Computed values

Calculations on LuScSi2O7 [C2] with MACE-MPA-0 (machine-learned potential) (remark: without LO-TO splitting) yield a maximum zone-center phonon frequency (no LO-TO splitting) of 1064 cm⁻¹.

With PET-MAD-S 1.6 (machine-learned potential), we obtain for wurtzite HgTe [P63mc] (on the lattice of CdTe) (remark: without LO-TO splitting) a maximum zone-center phonon frequency (no LO-TO splitting) of 142 cm⁻¹. When HgTe (zinc blende, F-43m) is measured, the highest zone-centre phonon is 116 cm⁻¹ (film, 1.5 K, resonant Raman scattering).

With PET-MAD-S 1.6 (machine-learned potential), we obtain for In4NP2As [R3m, no. 160] (remark: without LO-TO splitting) a maximum zone-center phonon frequency (no LO-TO splitting) of 518 cm⁻¹.

With DFT-PBE, we obtain for tetragonal BaTiO3 [P4mm, no. 99] (under biaxial strain of +1.5% in the (001) plane) (remark: without LO-TO splitting) a maximum zone-center phonon frequency (no LO-TO splitting) of 541 cm⁻¹. In the lab, unstrained BaTiO3 (tetragonal perovskite, P4mm) shows a highest zone-centre phonon of 520 cm⁻¹ (powder, 300 K, Raman spectroscopy).

Calculations on intermetallic TaW [Cmmm, no. 65] ((100) biaxial strain, ε∥ = -3.6%, ε⊥ = 0) with EAM (force field) (remark: without LO-TO splitting) yield a maximum zone-center phonon frequency (no LO-TO splitting) of 225 cm⁻¹.

Calculations on the tin cadmium mercury selenide SnCdHgSe3 [P3m1, no. 156] with DFT (LDA) (remark: without LO-TO splitting) yield a maximum zone-center phonon frequency (no LO-TO splitting) of 187 cm⁻¹.

Calculations on In3SbP2 [I-4m2, no. 119] (under biaxial strain of -1.5% in the (110) plane) with WC (remark: without LO-TO splitting) yield a maximum zone-center phonon frequency (no LO-TO splitting) of 306 cm⁻¹. Experiment gives In3SbP2 (alloy, F-43m) a highest zone-centre phonon of 295 cm⁻¹ (film, room-temperature Raman scattering).

With MACE-MPA-0 (machine-learned potential), we obtain for CuAl3 [C2/m] (+2.4% uniaxial strain along [100], other dimensions held) (remark: without LO-TO splitting) a maximum zone-center phonon frequency (no LO-TO splitting) of 290 cm⁻¹.

Calculations on Na4AsBr [I4/mmm, no. 139] (under biaxial strain of -1% in the (001) plane) with PET-OMAD-S (machine-learned potential) (remark: without LO-TO splitting) yield a maximum zone-center phonon frequency (no LO-TO splitting) of 206 cm⁻¹.

With GFN1-xTB (tight binding), we obtain for GeSi3 [C2, no. 5] (under biaxial strain of -1.5% in the (001) plane) (remark: without LO-TO splitting) a maximum zone-center phonon frequency (no LO-TO splitting) of 484 cm⁻¹. Experimentally, Si0.75Ge0.25 (diamond-type random alloy, Fd-3m) has a highest zone-centre phonon of 502 cm⁻¹ (film, 300 K, Raman scattering).

Calculations on the hafnium aluminum nitride Hf4AlN3 [P63/mmc, no. 194] with SevenNet-l3i5 (machine-learned potential) (remark: without LO-TO splitting) yield a maximum zone-center phonon frequency (no LO-TO splitting) of 442 cm⁻¹.

Calculations on an ultrathin sheet of GaSBr (biaxial in-plane strain ε = +0.5%) with DFT-PBEsol (remark: without LO-TO splitting) yield a maximum zone-center phonon frequency (no LO-TO splitting) of 337 cm⁻¹.

Calculations on the scandium indium nitride Sc3InN4 [R-3m, no. 166] with DFT-PBEsol (remark: without LO-TO splitting) yield a maximum zone-center phonon frequency (no LO-TO splitting) of 634 cm⁻¹.

Calculations on the molybdenum tungsten selenide MoW2Se9 [Cmmm, no. 65] with PET-OMAD-S (machine-learned potential) (remark: without LO-TO splitting) yield a maximum zone-center phonon frequency (no LO-TO splitting) of 263 cm⁻¹.

With DFT-PBEsol, we obtain for reidite (ZrSiO4) [I41/a] (remark: without LO-TO splitting) a maximum zone-center phonon frequency (no LO-TO splitting) of 875 cm⁻¹. In experiments on ZrSiO4 (I41/a), the highest zone-centre phonon is 887 cm⁻¹ (298 K, Raman).

With PET-OMat-S (machine-learned potential), we obtain for intermetallic Ni5AuSn2 [Amm2, no. 38] (remark: without LO-TO splitting) a maximum zone-center phonon frequency (no LO-TO splitting) of 235 cm⁻¹.